Simulation summary

crystal & space group & system & method & B$_{0}$ [GPa] & measured \\
\hline
Ga$_{2}$AlPSb$_{2}$ & #119 & - & DFT-PBEsol & 60 & - \\
YRh$_{3}$C & #221 & - & PET-OMAD-S (machine-learned potential) & 205 & - \\
HfTa$_{2}$C$_{3}$ & #164 & - & PET-OMat-S (machine-learned potential) & 281 & - \\
AlBNP & #156 & -1% uniaxial strain parallel to [1$\bar{1}$00] & DFT-PBEsol & 176 & - \\
AlB2-type TiB$_{2}$ & - & at p = 2.5 GPa & DFT-PBEsol & 275 & TiB2 (P6/mmm): bulk modulus = 260 GPa (powder, high-pressure X-ray diffraction) \\
Sm-type Li & - & - & DFT-PBEsol & 14 & Li (Im-3m): bulk modulus = 11.8 GPa (298 K, isothermal) \\
pyrite FeS$_{2}$ & - & - & DFT-PBEsol & 183 & bulk modulus = 143.7 GPa (pyrite, single crystal, 298 K, derived from single-crystal elastic constants) \\
La$_{4}$Sb$_{3}$P & #221 & - & DFT-PBEsol & 62 & - \\